According to DFT (LDA), InN (#216) (-3% biaxial strain in the (001) plane) (remark: without LO-TO splitting) has a highest Γ-point phonon frequency of 506 1/cm. When InN (F-43m) is measured, the highest zone-centre phonon is 457 cm⁻¹ (film, Raman scattering).
According to PBE+D3, Sb$_2$STe$_2$ (#160) (at 3 GPa) (remark: without LO-TO splitting) has a highest Γ-point phonon frequency of 213 1/cm.
According to rigid-ion Morse (force field), CaO (remark: without LO-TO splitting) has a highest Γ-point phonon frequency of 391 1/cm. Experiment gives it a highest zone-centre phonon of 311 cm⁻¹.
According to DFT-PBE, HgMgSe$_2$ (#156) (remark: without LO-TO splitting) has a highest Γ-point phonon frequency of 261 1/cm.